Computed values

crystal & symmetry & system & method & remark & result & measured \\
\hline
cesium rubidium oxide (Cs3RbO8) & C2 & - & HSE06 & doubtful: it includes the strain energy of another functional's geometry & formation energy -0.52 eV per atom & - \\
ZrSnS2Se2 & - & sheet, -1% equibiaxial in-plane strain & WC & - & density of states within about 0.2 eV of the Fermi level 0.145 states/eV per atom & - \\
elemental bromine & Cmce & - & r²SCAN+D3(BJ) & - & volume 31.2 Å³ per atom & volume = 32.57 Å³/atom (123 K, diffraction) \\
intermetallic Ti3Co4 & I4/mmm & - & r2SCAN & doubtful: two programs disagree under PBEsol & mean distance to the nearest neighbour 2.536 Å; lattice constant c 20.63 Å & - \\
Al7P6Sb & Cm & uniaxial [010] strain of +1.5% & GFN1-xTB (tight binding) & - & energy relative to the unstrained cell 1.439 meV/atom; uniaxial stress, positive in tension 1.388 GPa & - \\
Ni4Sn3Sb & C2/m & - & SevenNet-l3i5 (machine-learned potential) & - & shear modulus (Hill average) 33.77 GPa; Young's modulus (Hill average) 92.34 GPa; highest zone-centre vibration of the computed cell 255.7 cm⁻¹; energy relative to the Pmm2 order -4.191 meV/atom; Poisson's ratio (Hill average) 0.367; longitudinal speed of sound in a polycrystal 4.356 km/s & - \\
rutile-type tungsten(IV) oxide & - & pressurized to 3 GPa & SCAN & - & volume 10.8 Å³ per atom & WO2 (P21/c) at ambient pressure: volume = 11.09 Å³/atom (diffraction) \\
intermetallic MnFe3 & Pmma & uniaxial [100] strain of +4.5% & HSE06 & - & computed band gap 0.00 eV & - \\
intermetallic Pd6NiBi & P4/mmm & uniaxial [001] strain of +2% & PBEsol & - & mean transverse strain -0.841 % & - \\
Pb3SSe2 & P-3m1 & +0.75% biaxial strain in the (0001) plane & LDA & - & computed smallest direct gap 0.294 eV & - \\
WReS2Se2 & P-6m2 & - & r²SCAN+D3(BJ) & - & formation energy -0.50 eV per atom & - \\
Mg3ZnPb2S4Se2 & P1 & - & TPSSh & - & computed smallest direct gap 2.702 eV & - \\
gallium orthovanadate & Cmcm & +1.5% strain along the [100] axis, no transverse cell relaxation & PBEsol & - & computed smallest direct gap 3.150 eV & - \\
Zn5S3Se2 & R3m & - & r2SCAN & - & lattice constant a 3.885 Å; lattice constant c 47.72 Å; density 4.641 g/cm³; mean distance to the nearest neighbour 2.361 Å; shortest distance from Se to its first shell of neighbours 2.414 Å; longest distance from Se to its first shell of neighbours 2.459 Å & - \\
L12 TiPt3 & Pm-3m & uniaxial [110] strain of -2% & vdW-DF3-opt2 & - & computed band gap 0.00 eV & - \\
Cd4Zn2S3Te3 & P3m1 & - & PBEsol & - & lowest optical phonon at the zone centre (negative if imaginary) 19.23 cm⁻¹ & - \\
FeBi2F8 & C2/m & +1.5% biaxial strain in the (001) plane, other dimensions held & PET-OMat-S (machine-learned potential) & - & energy relative to the unstrained cell 3.274 meV/atom; mean in-plane stress, positive in tension 2.249 GPa & - \\
KNiGaF6 & P312 & - & r2SCAN & - & onset of strong absorption (10 per μm) 6.284 eV; reflectance at 589 nm 3.130 %; refractive index at 589 nm 1.430; extinction coefficient at 589 nm 0.000; refractive index at 193 nm 1.675 & - \\
intermetallic Ti3MoCoAl5 & P4mm & - & r2SCAN & - & volume 14.9 Å³ per atom & - \\
LaIn2 & Cmmm & - & SevenNet-l3i5 (machine-learned potential) & - & formation energy -0.51 eV per atom & - \\
PtNi2In4 & R-3m & - & r2SCAN & - & lattice constant a 4.158 Å; lattice constant c 27.05 Å; density 9.492 g/cm³; mean distance to the nearest neighbour 2.628 Å; shortest distance from Pt to its first shell of neighbours 2.595 Å; longest distance from Pt to its first shell of neighbours 2.771 Å & - \\
copper indium germanide (Cu9In2Ge) & I4/mmm & ordered I4/mmm structure with 56% unlike-atom pairs & HSE06 & - & computed band gap 0.00 eV & - \\
ScRhCoGe & F-43m & at 15 GPa & PBEsol+DMFT & - & largest lasting moment of a d shell in the paramagnet 0.577 μB; largest instantaneous moment of a d shell 1.451 μB; mass enhancement of the quasiparticles 1.817 & - \\
lithium bismuthate & R3c & - & GW (G0W0@PBEsol) & - & computed band gap 1.58 eV & LiBiO3 (Pccn): optical gap = 1.63 eV (diffuse reflectance) \\
barium gallium tantalum oxide (Ba2GaTaO6) & Fm-3m & - & PBEsol & doubtful & mean electron effective mass 1.14 electron masses & - \\
Mn2Rh5Cu & I4/mmm & at 16 GPa & PBEsol & not the ground state & lattice constant a 5.212 Å; lattice constant c 7.202 Å; density 11.68 g/cm³; mean distance to the nearest neighbour 2.576 Å; shortest distance from Cu to its first shell of neighbours 2.576 Å; longest distance from Cu to its first shell of neighbours 2.606 Å & - \\
In4GaAs3Sb2 & Imm2 & (010)-plane biaxial strain: +0.75% & PBEsol & - & density of states within about 0.2 eV of the Fermi level 0.545 states/eV per atom; energy relative to the unstrained cell 1.088 meV/atom; mean in-plane stress, positive in tension 1.125 GPa & - \\
yttrium gallium aluminum nitride (Y2GaAlN4) & C2/m & - & revTPSS & doubtful: it includes the strain energy of another functional's geometry & formation energy -1.10 eV per atom & - \\
Cu3PTe4 & I-42m & - & PET-MAD-S 1.6 (machine-learned potential) & - & bulk modulus 57 GPa & - \\
Sc2CF2 & R-3m & - & MGGAC & doubtful & hole mass (harmonic mean over directions) 1.081 m_e & - \\
Hg3Bi2S2Cl8 & C2/m & (100)-plane biaxial strain: +0.8% & rev-vdW-DF2 & - & mean electron effective mass 1.45 electron masses & - \\
intermetallic Nb5WCo4 & P4/mmm & - & PBEsol & without LO-TO splitting & highest zone-center phonon frequency 256 cm⁻¹ & - \\